Computed values

[HSE06@PBE] SrAl2HfO6 (space group R32): calculated E_g = 5.6 eV
[GGA-PBE] intermetallic In₃Au₂CuSn₆ (space group #164): formation energy = 0.0 eV/atom
[GW (G0W0@PBE)] scheelite HfGeO₄: calculated E_g^dir = 6.335 eV
[GGA-PBEsol] Sr₃GaNbO₇ (strontium gallium niobium oxide) (space group #107), +1% biaxial strain in the (001) plane: atomic volume = 14 A^3/atom
[GGA-PBEsol] HgBa2CoO4 (space group P4/mmm): atomic volume = 17 A^3/atom
[GGA-PBE] B2 RuTa (space group #221): a = 3.174 angstrom, D_calc = 14.64 g cm⁻³, nearest-neighbor distance averaged over all atoms = 2.749 angstrom; vs expt.: a = 3.187 Å (diffraction); RuTa (L1_0, P4/mmm): density = 14.83 g/cm³
[LAK] rock-salt YS (space group Fm-3m): atomic volume = 22 A^3/atom; vs expt.: volume = 20.65 Å³/atom (diffraction)
[PBE+D3(BJ)] Al₂AsBi (space group #156): calculated E_g = 0.0 eV
[GGA-PBE] NaLiTaNbO6 (space group C2), -1% biaxial strain in the (100) plane (remark: doubtful): m_e* = 3.17 m₀
[WC] hexagonal Gd₂O₃ (space group #164): maximum site-projected spin moment = 6.903 Bohr magnetons
[revPBE] intermetallic La₂Ag₄MgIn (space group #123): calculated E_g = 0.0 eV
[GGA-PBE] Cd3PSb (space group Pmm2): calculated E_g = 0.0 eV